First-principles data

Formula & Symmetry & System & experimental value & Method & Remark & Result \\
\hline
K2SnH2S3 & #1 & - & - & r²SCAN+rVV10 & - & formation energy -0.78 eV/atom \\
NaCrSe2 & #166 & - & - & r2SCAN & - & volumetric mass density 4.67 g/cc; energy above the convex hull of competing phases -95 meV/atom; cohesive energy (E_coh) 3.51 eV/atom \\
FeO(OH) & #160 & - & FeO(OH) (Cmc21): volume 9.31 Å³/atom (diffraction) & r2SCAN & - & volume per atom 9.4 A^3/atom \\
ThO2 & Fm-3m & - & density 9.86 g/cm³ (thorianite, cubic), cohesive energy 7.95 eV per atom (cubic, atomization enthalpy at 298 K, thermochemical cycle) & r2SCAN & - & volumetric mass density 9.98 g/cc; cohesive energy (E_coh) 8.07 eV/atom \\
NaLiMg2F6 & #146 & - & - & PBEsol & - & ε_inf 2.00; lowest zone-center optical phonon frequency 132 cm-1; highest Γ-point phonon frequency including LO–TO splitting 588 cm-1; inverse effective dielectric constant (1/ε∞ − 1/ε_0) 0.361 \\
Tl2Ni2VS4 & #21 & - & - & PBEsol & the magnetic order is undecided & largest site-resolved magnetic moment 0.24 Bohr magnetons; magnetization 0.05 T; abs((N_↑ − N_↓)/(N_↑ + N_↓)) at EF 49 %; E(lowest non-FM order) − E(FM) 0.0 meV per magnetic atom \\
AgCuSe & #63 & - & - & HSE06 & - & static εr 11.1 \\
RbSn2Sb2 & #166 & - & - & r²SCAN+rVV10 & - & volumetric mass density 5.46 g/cc; energy above the convex hull of competing phases 34 meV/atom; cohesive energy (E_coh) 2.93 eV/atom; DOS at the Fermi level 0.44 per eV per atom \\
Th3Si5H & #189 & - & - & r2SCAN & - & volume per atom 20.0 A^3/atom \\
KAlSi & #109 & - & - & r2SCAN & - & net spin moment 0.00 Bohr magnetons per atom \\
SrZrN2 & #166 & - & - & r²SCAN+rVV10 & without LO-TO splitting & highest-frequency Γ mode without LO–TO splitting 603 cm-1 \\
Lu4NH4 & P-3m1 & wavelength: 633, thickness: 10 & - & PBE & - & lowest principal plasma energy 0.86 eV; reflectivity at 633 nm 31 %; localized surface plasmon resonance quality factor −ε1/ε2 at 633 nm 0.00; lightness L* 59; color coordinate a* 9; b* component in CIE L*a*b* color space -5 \\